formula & symmetry & system & measured & functional & result \\
\hline
tetragonal MnSnGe & No. 107 & - & - & SCAN+rVV10 & V/N 18.4 A^3/atom \\
Hf5TaAg2 & P-4m2 & -2.4% uniaxial strain along [001] & - & r²SCAN & mean transverse strain ε_trans 0.574 % \\
Ti2MoRuN4 & P-6m2 & - & - & RPA@r2SCAN & formation enthalpy -0.66 eV per atom \\
tetragonal TaCu₂In & No. 123 & - & - & r²SCAN & mean density of states in a window of roughly ±0.2 eV centred on E_F 0.397 states/eV per atom; average electron speed at the Fermi level 7.460 10⁵ m/s \\
V4InAlC2 & P-6m2 & - & - & N12-SX & theoretical band-gap energy 0.00 eV \\
CeNiHg & P-62m & - & - & r2SCAN+rVV10 & V/N 20.0 A^3/atom \\
rhombohedral La₄Zn₂In & No. 166 & - & - & PBEsol & second-order elastic constant C33 86.96 GPa; second-order elastic constant C44 8.94 GPa; Poisson's ratio (Hill) 0.417; polycrystalline longitudinal sound velocity 2.730 km/s; polycrystalline transverse sound velocity 1.028 km/s; elastic-constant Debye temperature T_D 114.1 K \\
hexagonal LuNiPb & No. 186 & pressurized to 2 GPa & - & PET-OMat-S (machine-learned potential) & V/N 20.4 A^3/atom \\
Ba3Bi2O7 & I4/mmm & +3% biaxial strain in the (001) plane & - & SCAN+rVV10 & mean density of states in a window of roughly ±0.4 eV centred on E_F 0.148 states/eV per atom \\
tetragonal GeBr₄ & No. 121 & - & GeBr4 (P21/c): volume = 34.68 Å³/atom (93 K, diffraction) & r2SCAN+D3(BJ)-ATM & V/N 35.2 A^3/atom \\
cubic Cd₃ZnS₄ & No. 215 & - & - & LDA & directional harmonic mean hole mass ⟨1/m_h*⟩⁻¹ 0.277 m₀ \\
rhombohedral YNiAl₄Ge₂ & No. 166 & - & - & r2SCAN+rVV10 & mean density of states in a window of roughly ±0.2 eV centred on E_F 0.167 states/eV per atom \\
rhombohedral Sc₂AsTe & No. 166 & - & - & r²SCAN & mean density of states in a window of roughly ±0.2 eV centred on E_F 0.466 states/eV per atom; average electron speed at the Fermi level 4.663 10⁵ m/s \\
Au4CoGa & Cmmm & - & - & PBEsol & mean density of states in a window of roughly ±0.2 eV centred on E_F 0.753 states/eV per atom; spin polarization around the Fermi energy -48.24 %; Hill shear modulus 27.10 GPa; Hill-averaged Young's modulus 76.99 GPa; largest on-site spin moment 1.346 μ_B; Poisson's ratio (Hill) 0.421 \\
monoclinic SnSTe & No. 10 & - & - & r2SCAN+rVV10 & formation enthalpy -0.33 eV per atom \\
In3Al2B3P8 & P222 & +1% biaxial strain in the (010) plane & - & M08-HX & theoretical minimum direct energy gap 3.253 eV \\
orthorhombic Mg₄SSe₂Te & No. 42 & - & - & DD-r2SCANH & theoretical band-gap energy 4.16 eV \\
cubic Cu₂MoO₄ & No. 227 & - & - & SevenNet-l3i5 (machine-learned potential) & V/N 11.7 A^3/atom \\
cubic VSn & No. 198 & - & - & r²SCAN & formation enthalpy 0.12 eV per atom \\
trigonal PdTl₂F₆ & No. 164 & - & - & BEEF-vdW & formation enthalpy -1.75 eV per atom \\
Zr2FeAu & Pmc21 & - & - & PBEsol & mean density of states in a window of roughly ±0.2 eV centred on E_F 0.912 states/eV per atom \\
tetragonal CsCoC₄O₄ & No. 82 & under biaxial strain of -1.5% in the (001) plane & - & HSE06 & theoretical band-gap energy 4.96 eV \\
MnNbO3 & R-3 & - & - & LDA & magnetic moment 0.81 Bohr magnetons per atom \\
RbGeBi & P63mc & - & - & LDA & V/N 33.7 A^3/atom \\
tetragonal Ta₂W₂Ir & No. 139 & - & - & LDA & V/N 15.9 A^3/atom \\
Ir3Si & I4/mcm & - & - & HSE06 & theoretical band-gap energy 0.00 eV \\
rhombohedral SrNiF₆ & No. 148 & - & - & LDA+U & CBM effective mass 3.02 m₀ \\
hexagonal CuCrO₂ & No. 194 & ↑↓↑↓ spin order & - & r²SCAN & magnetic moment 0.00 Bohr magnetons per atom \\
rhombohedral Al₇P₄Sb₃ & No. 146 & - & - & PBEsol & formation enthalpy -0.34 eV per atom \\
trigonal CsScMnCl₆ & No. 149 & cell parameters taken from CsScMnBr₆ & - & PBEsol & magnetic moment 0.56 Bohr magnetons per atom \\
tetragonal SrAg₄Ge₃ & No. 123 & - & - & PBEsol & formation enthalpy -0.17 eV per atom \\
trigonal Ni₂In₃ & No. 164 & +1.2% [0001] uniaxial strain & - & CHGNet 0.3.0 (machine-learned potential) & strain-induced change in total energy 0.701 meV/atom; applied uniaxial stress (σ > 0 for tension) 0.978 GPa \\